Computed values

* orthorhombic Cd2HgS2Te (space group Imm2, No. 44): HLE16 me* 0.16 mₑ
* GaAlBSb3 (space group Cc), P1 order with 71% unlike pairs: PET-OMat-S (machine-learned potential) Voigt–Reuss–Hill shear modulus 35.58 GPa, VRH-averaged elastic modulus E 88.48 GPa, highest phonon frequency at q = 0 for the cell used in the calculation 501.8 cm⁻¹, relative energy vs. Cm ordering -16.90 meV/atom, Poisson's ratio νH in the Hill approximation 0.243, Vickers hardness HV from an empirical formula 5.373 GPa
* α-ThSi2-type lanthanum disilicide (space group I41/amd, No. 141): PBEsol mean density of states in a window of roughly ±0.2 eV centred on EF 0.521 states/eV per atom
* tetragonal HgAl2Po4 (space group I-4, No. 82), biaxially strained by +1% in the (001) plane: HSE06 lattice strain perpendicular to the (001) planes -1.168 %
* monoclinic germanium(IV) fluoride (space group C2/c, No. 15), biaxially strained by +3% in the (010) plane: HSE06+D3 me* 0.74 mₑ
* orthorhombic MgHg3S2Se2 (space group Fmm2, No. 42): HSE06 computed E_gap 1.00 eV
* monoclinic NbMn2S6 (space group C2/m, No. 12): rVV10 mean density of states in a window of roughly ±0.2 eV centred on EF 0.416 states/eV per atom, spin polarization near EF -75.74 %, Voigt–Reuss–Hill shear modulus 26.23 GPa, VRH-averaged elastic modulus E 65.27 GPa, largest on-site spin moment 2.562 μB, Poisson's ratio νH in the Hill approximation 0.244
* rhombohedral Cd2Mg5S7 (space group R3m, No. 160): MACE-MPA-0 (machine-learned potential) lowest ω_opt(Γ) (< 0 if imaginary) 26.13 cm⁻¹
* trigonal MoCr3Al2C2 (space group P3m1, No. 156): HSE06 computed E_gap 0.00 eV
* orthorhombic Cu2SnTe3 (space group Cmc21, No. 36), biaxially strained by -1% in the (001) plane: HSE06 (remark: doubtful) computed E_gap 0.24 eV
* MoNi7 (space group P-6m2), +1% biaxial strain in the (0001) plane: HSE06 computed E_gap 0.00 eV
* rhombohedral CH6F6N3As (space group R-3m, No. 166), at p = 3 GPa: rVV10 (remark: without LO-TO splitting) highest-frequency Γ mode without LO–TO splitting 3588 cm⁻¹
* monoclinic ZrIr3Ge2Si2 (space group Pm, No. 6): HSE06 computed E_gap 0.00 eV
* tetragonal Ti2Rh (space group I4/mmm, No. 139), at p = 5 GPa: PBEsol mean density of states in a window of roughly ±0.2 eV centred on EF 0.448 states/eV per atom, average Fermi velocity 4.362 10⁵ m/s
* tetragonal FeRu2Rh (space group I-4m2, No. 119): PBEsol (remark: not the ground state) lowest ω_opt(Γ) (< 0 if imaginary) 145.0 cm⁻¹
* orthorhombic ZrHf2S (space group Cmcm, No. 63): HSE06 (remark: without LO-TO splitting) highest-frequency Γ mode without LO–TO splitting 294 cm⁻¹
* monoclinic Ba2SnTe3 (space group C2/c, No. 15), at p = 3 GPa: r2SCAN harmonic average of the effective mass of holes over crystal directions 0.820 mₑ
* trigonal ordered Ta0.5Nb0.5As (space group P3m1, No. 156): r2SCAN mean density of states in a window of roughly ±0.2 eV centred on EF 1.236 states/eV per atom
* stibnite antimony(III) sulfide (space group Pnma, No. 62): PBEsol+D3 computed E_gap 1.21 eV; vs measured: band gap = 1.62 eV
* rhombohedral In6WO12 (space group R-3, No. 148), biaxially strained by +0.75% in the (11-20) plane: r2SCAN atomic volume 12.5 Å³ per atom; vs measured: unstrained In6WO12 (R-3): volume = 12.19 Å³/atom (diffraction)
* tetragonal NbRu5NiAl5 (space group I-4m2, No. 119): PBEsol heat of formation -0.66 eV/atom
* monoclinic ZnSc2SnN4 (space group Pm, No. 6), in the ZnGa2SnN4 lattice: r2SCAN mean nearest-neighbor separation 1.983 Å, mean distance between the scandium site and the 4 closest atoms 2.019 Å
* tetragonal Ru2NiAl (space group P4/mmm, No. 123): r2SCAN bulk modulus B 248 GPa
* trigonal In4Ga2P3As3 (space group P3m1, No. 156): SCAN heat of formation -0.32 eV/atom